Computed values

Calculations on HfTi2Si3 in #5 with SCAN (remark: doubtful: it includes the strain energy of another functional's geometry) yield a formation energy per atom of -0.77 eV atom⁻¹.

Calculations on HfSn2S4Se2 in #12 with PET-MAD-S 1.6+D3(BJ) (machine-learned potential) yield a formation energy per atom of -0.91 eV atom⁻¹.

With DFT-LDA, we obtain for UCo2Ni2In in #6 (remark: doubtful: it includes the strain energy of another functional's geometry) a formation energy per atom of -0.18 eV atom⁻¹.

Calculations on Cd2ScPd3 in P4/mmm with r2SCAN meta-GGA yield a formation energy per atom of -0.65 eV atom⁻¹.

With PET-OMat-S (machine-learned potential), we obtain for In4Al3N2As5 in #160 a formation energy per atom of -0.14 eV atom⁻¹.

With DFT (PBEsol), we obtain for Ni2PdAl in #123 a formation energy per atom of -0.48 eV atom⁻¹.

Calculations on ordered Zr0.8Ti0.2N in #166 with r2SCAN meta-GGA yield a formation energy per atom of -1.96 eV atom⁻¹.

Calculations on Li4AlGa3O8 in P1 with MACE-MPA-0 (machine-learned potential) yield a formation energy per atom of -2.34 eV atom⁻¹.

Calculations on MoP2 in Cmc21 with HSE06 hybrid DFT (remark: doubtful: it includes the strain energy of another functional's geometry) yield a formation energy per atom of -0.61 eV atom⁻¹.

Calculations on Sc4CAs2 in #139 with OFR2 yield a formation energy per atom of -1.06 eV atom⁻¹.

Calculations on InGa3As2Bi2 in Pmm2 with SCAN (remark: doubtful: it includes the strain energy of another functional's geometry) yield a formation energy per atom of -0.12 eV atom⁻¹.

Calculations on cubic perovskite LaFeO3 with DFT (PBEsol) (remark: doubtful) yield a formation energy per atom of -2.49 eV atom⁻¹. As measured, LaFeO3 (Pnma) has a formation enthalpy of -1351 kJ/mol (compiled experimental thermochemistry).

With vdW-DF3-opt2, we obtain for WSnTe4 in #8 (remark: doubtful: it includes the strain energy of another functional's geometry) a formation energy per atom of 0.08 eV atom⁻¹.

With DFT (PBEsol), we obtain for Sc5AgSeS7 in R3m a formation energy per atom of -1.69 eV atom⁻¹.

With r2SCAN meta-GGA, we obtain for LaTlSeTe in R3m a formation energy per atom of -1.51 eV atom⁻¹.

Calculations on CoTaMo4 in #65 with rMS-RPBEl (remark: doubtful: it includes the strain energy of another functional's geometry) yield a formation energy per atom of 0.08 eV atom⁻¹.

Calculations on MnScSb2 in #164 with SCAN (remark: doubtful: it includes the strain energy of another functional's geometry) yield a formation energy per atom of -0.59 eV atom⁻¹.

With DFT (PBEsol), we obtain for Au2Cu3NiIn2 in Amm2 a formation energy per atom of -0.04 eV atom⁻¹.

With SevenNet-l3i5 (machine-learned potential), we obtain for Nb2Mo2SeTe7 in #156 (remark: doubtful: it includes the strain energy of another functional's geometry) a formation energy per atom of -0.39 eV atom⁻¹.

With DFT (PBEsol), we obtain for HfCo2P2 in #164 a formation energy per atom of -0.98 eV atom⁻¹.

Calculations on Mg2Pb2S2TeSe in #6 with HSE06 hybrid DFT yield a formation energy per atom of -0.88 eV atom⁻¹.

With PBEsol+D3(BJ), we obtain for Zn5HgTe6 in #1 (remark: doubtful: it includes the strain energy of another functional's geometry) a formation energy per atom of -0.08 eV atom⁻¹.

Calculations on TaMo2W3Al2 in C2 with PET-OMat-S (machine-learned potential) yield a formation energy per atom of -0.11 eV atom⁻¹.

With RPA@r2SCAN, we obtain for CO2 in #136 (starting from the P41212 structure) a formation energy per atom of -1.38 eV atom⁻¹.